Calculated properties

Formula  Symmetry  System  Theory  Remark  Result  lab value
L10 PtZn  -  -  RPBE  -  lattice constant a 2.899 Å; lattice constant c 3.560 Å  a = 2.864, c = 3.51 Å (diffraction)
La-doped layered hexagonal Al0.67Sc0.33N (12.5% of cation sites, layers held flat)  -  cell and ions relaxed to zero stress, single Al26Sc16La6N48 SQS cell  PBEsol  not checked against measurements  lattice constant a 3.596 Å; lattice constant c 4.349 Å  -
polar Pca2₁ ZrO2 containing Er on 6.25% of cation sites together with compensating O-site vacancies on 1.56% of O sites  -  (111) thin film under +2% biaxial strain, one quasirandom Zr30Er2O63 supercell  LDA  not checked against measurements  lattice constant a 5.253 Å; lattice constant b 5.071 Å; lattice constant c 5.091 Å  -
polar orthorhombic (Pca21) ZrO2 with In on 6.25% of the cation sites and Nb on 6.25% of the cation sites  -  stress-free, one quasi-random Zr28In2Nb2O64 cell  r2SCAN+rVV10  not checked against measurements  lattice constant a 5.270 Å; lattice constant b 5.052 Å; lattice constant c 5.080 Å  -
Sc-doped layered hexagonal AlN (27.1% of cation sites, layers held flat)  -  cell and ions relaxed to zero stress, single Al35Sc13N48 SQS cell  LDA  -  lattice constant a 3.384 Å; lattice constant c 4.204 Å  -
PdBi2  I4/mmm  -  r²SCAN  without dispersion, so weakly bound layers or chains may lie too far apart; the lattice has imaginary phonons at 295 K in one or more functionals  lattice constant a 3.383 Å; lattice constant c 13.242 Å  a = 3.362, c = 12.983 Å (β)
polar Pca2₁ HfO2 containing Sr on 6.25% of cation sites together with compensating O-site vacancies on 3.12% of O sites  -  (111) thin film under +2% biaxial strain, one quasirandom Hf30Sr2O62 supercell  LDA  not checked against measurements; the polar phase is strongly distorted  lattice constant a 5.196 Å; lattice constant b 5.025 Å; lattice constant c 5.090 Å  -
scandium-doped wurtzite AlN (27.1% of cation sites)  -  (0001) thin film under 0% biaxial strain, one quasirandom Al35Sc13N48 supercell  r²SCAN  not checked against measurements  lattice constant a 3.231 Å; lattice constant c 5.020 Å  -
wurtzite GaN alloyed with Mg and Ge at 8.33% and 8.33% of the cation sites, respectively  -  cell and ions relaxed to zero stress, single Ga40Mg4Ge4N48 SQS cell  HSE06  not checked against measurements  lattice constant a 3.193 Å; lattice constant c 5.186 Å  -
rocksalt-structured AlN with substitutional Ga at a cation fraction of 50%  -  cell and ions relaxed to zero stress, single Al24Ga24N48 SQS cell  LDA  -  lattice constant a 4.102 Å  -
layered hexagonal (held flat) AlN with Zn on 25% of the cation sites and Ta on 12.5% of the cation sites  -  stress-free, one quasi-random Al30Zn12Ta6N48 cell  r2SCAN+rVV10  not checked against measurements  lattice constant a 3.355 Å; lattice constant c 4.343 Å  -
polar Pca2₁ HfO2 containing Lu on 6.25% of cation sites together with compensating O-site vacancies on 1.56% of O sites  -  (001) thin film under 0% biaxial strain, one quasirandom Hf30Lu2O63 supercell  PBEsol  not checked against measurements  lattice constant a 5.236 Å; lattice constant b 5.028 Å; lattice constant c 5.066 Å  -